First-principles data

Crystal & Space group & Theory & V/N [Å3/atom] & expt. \\
\hline
monoclinic Ca2 P2 S6 & P2$_{1}$/c & r2SCAN+rVV10 & 21.7 & - \\
tetragonal Ba$_{3}$CoH$_{5}$ (barium cobalt hydride) & I4/mcm & r2SCAN & 17.6 & - \\
tetragonal perovskite CsAgF$_{3}$ & - & PBE & 19.0 & volume = 17.94 Å³/atom (diffraction) \\
trigonal Ge2 Mg1 Se3 & P-3m1 & r2SCAN & 21.9 & - \\
PbLuAuSe3 & C2/m & rev-vdW-DF2 & 26.9 & - \\
La2HgO2S2 & P42/nmc & HSE06 & 20.7 & - \\
monoclinic CdVI$_{4}$ (cadmium vanadium iodide) & Cm & PBEsol & 39.7 & - \\
monoclinic Cl2 F2 O2 P2 & P2$_{1}$/m & r2SCAN+rVV10 & 18.9 & - \\
tetragonal NaPtSi$_{3}$ (sodium platinum silicide) & I4mm & r2SCAN & 17.2 & - \\
Cs2LiDyCl6 & Fm-3m & r2SCAN+rVV10 & 27.9 & - \\
rhombohedral C2 In1 N4 Tl1 & R-3m & r2SCAN+rVV10 & 14.6 & - \\
monoclinic K$_{3}$Ag$_{2}$O$_{4}$ (potassium silver oxide) & C2/m & r2SCAN & 19.7 & - \\
tetragonal Ca$_{3}$As$_{2}$ (calcium arsenide) & P-4m2 & r2SCAN+rVV10 & 27.8 & - \\
hexagonal B1 Ge3 Th5 & P6$_{3}$/mcm & r2SCAN & 25.4 & - \\
U3NbSb5 & P63/mcm & PBEsol & 23.4 & - \\
monoclinic LaCu$_{3}$Ga$_{4}$O$_{12}$ (lanthanum copper gallium oxide) & C2/m & r2SCAN & 12.2 & - \\